compound  symmetry  case  functional  calculated band gap [eV]  measured
AsP  R3m  -  HSE06  0.00  P0.5As0.5 (alloy, Cmce): band gap = 0.26 eV (absorption edge from polarised infrared reflection)
ordered Ba0.5Sr0.5ZnOS  Amm2  (010) surface plane, t_film = 7.7 Å  HSEsol  3.18  -
Ba2SrHf3O9  Cmmm  -  HSE06  5.17  -
RbAgB2F8  Amm2  -  optB88-vdW  3.61  -